DFT results

With MACE-MPA-0+D3(BJ) (machine-learned potential), we obtain for rhombohedral InAlPSb [R3m] (-1% uniaxial deformation along [11-20]) a lowest zone-centre optic mode frequency (negative when imaginary) of 49.03 cm^-1. Calculations on tetragonal copper(II) metaarsenite (CuAs2O4) [P4_2/mbc] with PBEsol yield a total magnetic moment per atom of 0.14 μ_B/atom. Experiment gives it a saturation moment per atom of 0.15 μB (tetragonal trippkeite (schafarzikite type), 1.85 K, SQUID magnetization). With WC, we obtain for rhombohedral SnBiSbSe4 [R3m] (+2% uniaxial deformation along [0001]) a D(E) averaged from about 0.2 eV below to about 0.2 eV above EF of 0.406 states/eV per atom. With PBE+D3(BJ), we obtain for hexagonal In2SeS [P-6m2] a theoretical VBM–CBM gap of 0.53 eV. With PBEsol, we obtain for CdZnS2 [R3m] a lowest zone-centre optic mode frequency (negative when imaginary) of 55.26 cm^-1. With PBEsol, we obtain for alpha-iron(III) oxide [R-3c] (ferromagnetically ordered) a D(E) averaged from about 0.4 eV below to about 0.4 eV above EF of 0.766 states/eV per atom, a spin polarization around the Fermi energy of -77.13 % and a largest local spin magnetic moment μ_spin of 0.939 Bohr magnetons. In experiments on Fe2O3 (α, corundum, R-3c), the ordered moment is 5 μB (for Fe). With WC, we obtain for orthorhombic Cu6GaSn [Pmm2] ((001) biaxial strain, ε = -1.6%) (remark: doubtful: the k-mesh, or the interpolation on it, may be too coarse) a D(E) averaged from about 0.2 eV below to about 0.2 eV above EF of 0.275 states/eV per atom. With PBE, we obtain for tetragonal BST50 (BaSrTi2O6) [P4/mmm] (remark: doubtful) an orientationally averaged effective hole mass (harmonic average) of 1.149 m_e. With PBE, we obtain for monoclinic InAl3N4 [Pm] (at the lattice parameters of InGa3N4) (remark: without LO-TO splitting) a highest optical phonon frequency at Γ of 689 cm^-1. Calculations on rhombohedral chromium(III) telluride (Cr2Te3) [R-3] (+2.4% uniaxial deformation along [0001]) with LDA yield a volume per atom of 22.0 Å3/atom. When unstrained Cr2Te3 (P-31c) is measured, the volume is 24.27 Å³/atom (diffraction). With r2SCAN, we obtain for orthorhombic Y2Sc2InGa2N7 [Imm2] a maximum distance from In to its first-shell neighbors of 2.383 Å. Calculations on tetragonal Cd4S2SeTe [P4mm] with rev-vdW-DF2 (remark: doubtful) yield a volume per atom of 24.3 Å3/atom. With PET-OMAD-S+D3(BJ) (machine-learned potential), we obtain for monoclinic ZrPtS4 [P2/m] a shear modulus (VRH average) of 29.65 GPa, a VRH-averaged elastic modulus E of 75.03 GPa and a Hill-averaged Poisson ratio of 0.266. Calculations on Ga4Sb3P [P-43m] with PET-OMAD-S (machine-learned potential) (remark: without LO-TO splitting) yield a highest optical phonon frequency at Γ of 306 cm^-1. Calculations on orthorhombic Ge3Si2C [Imm2] (+3% [001] uniaxial strain, lateral dimensions fixed) with SevenNet-0 (machine-learned potential) yield a strain energy of 5.733 meV per atom and a stress along the uniaxial loading direction (positive for tension) of 3.374 GPa. Calculations on rhombohedral gallium antimonide (GaSb) [R-3m] (pressure: 2 GPa) with PET-OMAD-S (machine-learned potential) yield a volume per atom of 22.2 Å3/atom. With r2SCAN, we obtain for cubic manganese aluminate (MnAl2O4) [Fd-3m] (at the lattice parameters of MnV2O4) a total magnetic moment per atom of 0.71 μ_B/atom. With PBEsol, we obtain for PbZn4S5 [I4/mmm] a density ρ of 5.780 g/cm^3, a mean NN distance of 2.454 Å, a length of lattice vector a of 3.761 Å, a c-axis length of 25.55 Å and an average distance from the Zn site to its 6 nearest neighbors of 2.605 Å. With PBE, we obtain for monoclinic HfSnCl8 [P2] (-3% uniaxial deformation along [100]) (remark: doubtful) an orientationally averaged effective hole mass (harmonic average) of 2.637 m_e. Calculations on rock-salt rubidium iodide [Fm-3m] (pressure: 1.5 GPa) with RPBE yield a theoretical VBM–CBM gap of 4.20 eV. In experiments on RbI (rocksalt, Fm-3m) at ambient pressure, the band gap is 6.1 eV. With PET-OMAD-S (machine-learned potential), we obtain for hexagonal Hf3Ti2Ga3 [P6_3/mcm] ((0001) biaxial strain, ε = -1.2%) a strain energy of 4.369 meV per atom and an average in-plane normal stress (+ tensile, − compressive) of -3.393 GPa. With LAK, we obtain for L12 Ni3Fe ((001) biaxial strain, ε = +1%) a volume per atom of 11.6 Å3/atom. When unstrained Ni3Fe (Pm-3m) is measured, the volume is 11.14 Å³/atom (diffraction). With PBE+D3, we obtain for trigonal cuprous aluminate (CuAlO2) [P3m1] (remark: doubtful) a D(E) averaged from about 0.2 eV below to about 0.2 eV above EF of 0.242 states/eV per atom. With r2SCAN, we obtain for cubic perovskite BTO a ΔE relative to Amm2 of 5.21 meV per atom. Calculations on a two-dimensional (2D) nanosheet of GeSb2Se4 with HSE06 (remark: doubtful: the step to a band edge, which was taken from another method's bands, may not hold here) yield an ionization energy of 5.07 eV. With GFN1-xTB (tight binding), we obtain for CuBr [P63/mmc] a theoretical VBM–CBM gap of 1.00 eV. Experimentally, CuBr (γ, F-43m) has a band gap of 2.91 eV (298 K, direct). Calculations on Ba2YPaO6 [Fm-3m] (at 2.5 GPa) with PBEsol yield a volume per atom of 16.4 Å3/atom. Calculations on cubic Hg4SeTe3 [P-43m] (-3.6% uniaxial deformation along [111]) with PBE yield a strain energy of 6.452 meV per atom and a stress along the uniaxial loading direction (positive for tension) of -1.629 GPa. Calculations on orthorhombic CdZnMn4O8 [F222] with LAK (remark: doubtful: it includes the strain energy of another functional's geometry) yield a formation energy per atom of -2.03 eV/atom. Calculations on Mg2SnGeO6 [R3] with revPBE+D3(BJ) yield an orientationally averaged effective hole mass (harmonic average) of 2.053 m_e, a shear modulus (VRH average) of 88.15 GPa, a VRH-averaged elastic modulus E of 221.4 GPa, an elastic tensor component C11 of 310.5 GPa and an elastic tensor component C12 of 117.9 GPa. With PBEsol, we obtain for orthorhombic Cd3BeS2Se2 [Cmm2] a volume per atom of 23.2 Å3/atom. With r2SCAN, we obtain for rhombohedral Ru2Co2Ni [R3m] a D(E) averaged from about 0.2 eV below to about 0.2 eV above EF of 1.058 states/eV per atom, a spin polarization around the Fermi energy of -33.26 % and a largest local spin magnetic moment μ_spin of 1.952 Bohr magnetons.